formula & symmetry & system & functional & remark & result & observed \\
\hline
Y$_2$Ni$_2$Zn & Immm & sheared by +2.25% between the [100] and [010] axes & r2SCAN & - & density of electronic states g(E) within roughly 0.2 eV on either side of the Fermi level 0.629 states/eV per atom; strain energy 1.504 meV atom⁻¹; shear stress σ$_s$ 1.176 GPa & - \\
BYNO & Fm$\bar{3}$m & biaxially strained by +2.4% in the (001) plane & AM05 & - & frequency of the lowest Γ-point optical mode (negative values denote imaginary frequencies) -81.60 1/cm & - \\
Pb$_4$Sn$_3$S$_7$ & Imm2 & - & r2SCAN & - & average volume per atom 26 Å3/atom & - \\
C$_8$H$_6$Te$_2$ & P2$_1$/c & - & r²SCAN+D3(BJ) & doubtful & hole conductivity effective mass (directional harmonic mean) 1.445 mₑ & - \\
CuNiSbS$_3$ & P2$_1$2$_1$2$_1$ & biaxially strained by +1% in the (001) plane & B3PW91 & - & calculated direct gap E$_g$,dir 1.798 eV & - \\
Al$_2$STe$_2$ & Imm2 & - & HSEsol & - & calculated bandgap energy 3.2 eV & - \\
Pt5SSe8Te & P3m1 & +2% biaxial strain in the (0001) plane & r²SCAN+D3(BJ) & - & density of electronic states g(E) within roughly 0.4 eV on either side of the Fermi level 0.283 states/eV per atom; strain energy 8.978 meV atom⁻¹; mean in-plane stress (negative in compression) 3.299 GPa & - \\
H$_4$MnO$_2$Cl$_2$ & C2/m & -1.5% [001] uniaxial strain & r2SCAN & not the ground state & average volume per atom 13 Å3/atom & unstrained H4MnO2Cl2 (C2/m): volume = 13.22 Å³/atom (diffraction) \\